MS0 gives the point defect As_{S} (next to 3 Ag, 2 Ba and 1 Bi) in Ba2Ag5BiS6 [#12] (8.33% As doping) (remark: doubtful) a total spin moment m_s of the cell of 0.332 Bohr magnetons and a maximum local spin moment of 0.077 Bohr magnetons. HSE06 gives the neutral point defect Au_{i} in NiAu7 [#225] (Ni-rich environment, 32 atoms per supercell) (remark: doubtful: it includes the strain energy of another functional's geometry) a ΔE_f of 2.3 eV. r2SCAN gives the RuPt4Pd3 (1 0 0) surface [#139] (5.8 Å thick) an average nearest-neighbor distance of 2.697 Å, a slab thickness d between the centres of the outermost atoms of 4.000 Å and a minimum atomic pair distance r_min of 2.655 Å. r2SCAN predicts that the BaCuGe3 (1 0 0) surface [#107] (9.0 Å thick) (remark: doubtful) has a density of states within about 0.2 eV of the Fermi energy of 0.310 states/eV per atom. r2SCAN gives the point defect Cl_{S} in ordered Cs2S0.5Se0.5 [#166] (1/4 substitution) a unit-cell parameter a of 5.917 Å, a unit-cell parameter c of 28.90 Å, a mean dopant–neighbour distance over the 8 closest atoms of 3.768 Å and an atomic volume change ΔΩ/Ω_0 of 2.081 %. PBEsol gives the Li3ClI2 (1 0 0) surface [#44] (6.4 Å thick) an electron affinity χ of 1.9 eV. r2SCAN predicts that Gd substituting for Ti in anatase TiO2 [I41/amd] (1 in 10) has a total spin moment m_s of the cell of 6 Bohr magnetons and a maximum local spin moment of 6.724 Bohr magnetons. Experimentally, MnO2 (P42/mnm) has an ordered moment of 2.34 μB (rutile, for Mn, neutron scattering). r²SCAN+rVV10 predicts that beta-MnO2 has a density of states within about 0.4 eV of the Fermi energy of 0.044 states/eV per atom and a maximum local spin moment of 2.370 Bohr magnetons. r2SCAN predicts that PtAu3B4 [#21] (remark: doubtful: the cell and its end members may not have kept one structure) has a mixing energy relative to PtB and AuB in the I4/mmm structure of 26.84 meV/atom. r2SCAN gives VSbO5 [#15] a theoretical widest band gap in the vicinity of the Fermi level of 2.367 eV and a theoretical highest occupied to lowest unoccupied eigenvalue gap of 2.367 eV. PBEsol predicts that the point defect As_{Ge} (next to 1 Ge, 1 Si and 2 Sn) in Si3Ge2Sn [#8] (1/12 substitution) has a theoretical highest occupied to lowest unoccupied eigenvalue gap of 0.000 eV. WC predicts that the RhPd8 (1 1 0) surface [#139] (11.6 Å thick) has a vacuum work function of 5.1 eV. PBEsol gives a (10-10)-cut slab of TiNbNi2Zn2 (approx. thickness 15 Å, Co instead of the outermost Ni) (remark: doubtful) a maximum local spin moment of 0.274 Bohr magnetons. r2SCAN predicts that a neutral Ag vacancy (next to 2 Ag and 10 Pt) in Pt13Ag3 [Amm2] (32-atom cell) has an average displacement of first-nearest-neighbor atoms away from the defect site of -0.065 Å and a maximum atomic displacement in the host lattice of 0.147 Å. LDA gives the (100) surface of IrCo7Ni2 [C2/m] (12.5 Å film) a density of states within about 0.2 eV of the Fermi energy of 1.394 states/eV per atom, a DOS spin polarization near E_F of -50.94 % and a maximum local spin moment of 1.791 Bohr magnetons. HSE06 predicts that ordered Mg0.5Hg0.5Se [#8] has a minimum atomic pair distance r_min of 2.572 Å.